First-principles data

Q: What does PET-OMAD-S (machine-learned potential) give for InGa₂P₂Sb (space group #44) ((010) biaxial strain, ε_∥ = +1.5%, ε_⊥ = 0)?
A: The elastic strain energy is 4.730 meV per atom and the average in-plane stress (tensile positive) is 2.016 GPa.

Q: What does sX-LDA give for KVSe₂O₈ (space group #12)?
A: The calculated VBM–CBM gap is 3.91 eV.

Q: What does DFT (LDA) give for rutile VO₂ (space group #136) (strained +1.5% in shear between [001] and [100])?
A: The magnetic moment is 0.33 μB per atom.

Task: estimate the DFT-PBEsol result for NbNi₆Ge₆ (space group #191).
Answer: density 8.778 g/cm³, average distance from each atom to its closest neighbor 2.440 Å, a 4.992 Å, unit cell dimension c 7.720 Å and mean distance d_avg of the 20 nearest atoms from the Nb site 3.017 Å

Task: estimate the DFT (r2SCAN) result for NaTlAu₂I₄ (space group #23).
Answer: mean atomic volume 38.0 Å3/atom

Task: estimate the DD-PBE0 result for Sr₅Bi₂OTe (space group #123).
Answer: calculated VBM–CBM gap 1.24 eV

Task: estimate the PET-OMat-S (machine-learned potential) result for La₂Ir₃CuTl₄ (space group #115) (remark: without LO-TO splitting).
Answer: highest optical phonon frequency at Γ 165 cm-1

Task: estimate the rev-vdW-DF2 result for Ta₃MoSe₆Te₂ (space group #25).
Answer: mean density of states in a window of roughly ±0.4 eV centred on E_F 0.656 states/eV per atom

Q: What does DFT (r2SCAN) give for NbV₅ (space group #65) ((001) in-plane biaxial strain of -1%)?
A: The a is 4.251 Å, the length of lattice vector b is 12.86 Å, the unit cell dimension c is 3.067 Å, the density is 6.886 g/cm³, the average distance from each atom to its closest neighbor is 2.545 Å and the minimum first-shell distance around Nb is 2.621 Å.

Q: What does AM05+SOC give for Mn2Ge (space group P-62m)?
A: The mean density of states in a window of roughly ±0.2 eV centred on E_F is 0.589 states/eV per atom, the largest on-site spin moment is 2.957 μ_B and the largest orbital moment magnitude on any atom is 0.015 μ_B.

Task: estimate the PET-OMAD-S (machine-learned potential) result for SrAu₂Sn₂ (space group #129).
Answer: mean atomic volume 24.5 Å3/atom

Q: What does hybrid DFT (HSE06) give for Ti4IrAl5 (space group P4/mmm)?
A: The mean density of states in a window of roughly ±0.2 eV centred on E_F is 0.447 states/eV per atom.

Q: What does RPA@r2SCAN give for BaTeSe₂ (space group #99) (remark: doubtful: it includes the strain energy of another functional's geometry)?
A: The ΔE_f is -1.17 eV atom⁻¹.

Task: estimate the hybrid DFT (HSE06) result for PuF₃ (space group #194) (uniaxial [11-20] strain of +0.8%).
Answer: calculated VBM–CBM gap 3.73 eV

Q: What does DFT-PBEsol give for Cu₂InAlO₄ (space group #10) (remark: doubtful)?
A: The mean electronic dielectric constant ε_∞ is 5.495 and the static refractive index n(0) averaged over directions is 2.344.

Q: What does DFT (LDA) give for Ba₄Ca₂SnGeTe₈ (space group #12) (strained +1.5% in shear between [001] and [010]) (remark: doubtful)?
A: The hole eff. mass (directional harmonic avg.) is 0.627 m0.

Q: What does hybrid DFT (HSE06) give for Fe₆AlGe₂ (space group #189) (remark: doubtful: it relaxed to a cell whose proportions differ from the given one's by over 8%)?
A: The magnetic moment is 1.84 μB per atom.

Q: What does PBEsol+D3(BJ) give for Ga₃PBiSb (space group #156)?
A: The calculated VBM–CBM gap is 0.00 eV.

Q: What does DFT-PBEsol give for Au₂CuAgIn₄Te₈ (space group #38) ((001) in-plane biaxial strain of +3%)?
A: The elastic strain energy is 7.101 meV per atom and the average in-plane stress (tensile positive) is 1.244 GPa.

Q: What does HSE06@PBE give for SnGe₂SeTe₂ (space group #8) (uniaxial [010] strain of +0.75%)?
A: The calculated smallest valence-to-conduction band gap at the same k-point is 0.732 eV.

Q: What does PET-MAD-S 1.6 (machine-learned potential) give for Au2AgSb (space group P4/mmm)?
A: The lowest zone-center optical phonon frequency (negative if imaginary) is 42.82 cm-1.

Q: What does PET-MAD-S 1.6+D3(BJ) (machine-learned potential) give for C14H12F4I2N2 (space group P21/c)?
A: The mean atomic volume is 11.8 Å3/atom.
Experimentally, C14H12F4I2N2 (P21/c) has a volume of 12.43 Å³/atom (123 K, diffraction).

Q: What does DFT (LDA) give for Ba₃PbS₄ (space group #123)?
A: The hole eff. mass (directional harmonic avg.) is 0.321 m0.

Q: What does HISS give for CuCo₃Ni₂ (space group #38)?
A: The calculated VBM–CBM gap is 0.00 eV.